At the r²SCAN level, Fe1 O6 Sr3 (1 1 -3) [P2₁/c] shows a work function φ of 4.90 eV.
According to r2SCAN+rVV10, the (010) surface of Sn5Se6 [C2/m] has a work function φ of 4.78 eV.
According to r²SCAN, Au3 Ga1 Mg2 (10-13) [P-3m1] has a work function φ of 4.20 eV.
According to r²SCAN, B2 Co1 Ta2 (3 1 0) [P4/mbm] has a work function φ of 4.48 eV.
According to r²SCAN, the (103) surface of Fe4Pt [I4/mmm] has a work function φ of 4.36 eV.
According to r²SCAN, MnP-type IrSi (0 1 1) has a work function φ of 4.82 eV. In experiments on IrSi (Pnma), the work function is 5.08 eV (photoemission in UHV).
At the r²SCAN level, Ru4 Si1 V3 (0001) [R-3m] shows a work function φ of 4.94 eV.
According to r²SCAN, In3 Pd1 Sr1 (0 1 0) [Pnma] has a work function φ of 3.65 eV.
According to r²SCAN, Ag8 Rh1 (1 1 0) [I4/mmm] has a work function φ of 4.25 eV.
According to r²SCAN, Au1 Bi2 Na2 (1 0 0) [C2/m] has a work function φ of 3.51 eV.
According to r²SCAN, Au1 Sc2 (1 1 2) [Pnma] has a work function φ of 3.64 eV.
At the r²SCAN level, A15 Ti₃Ir (1 1 0) [Pm-3n] shows a work function φ of 3.34 eV.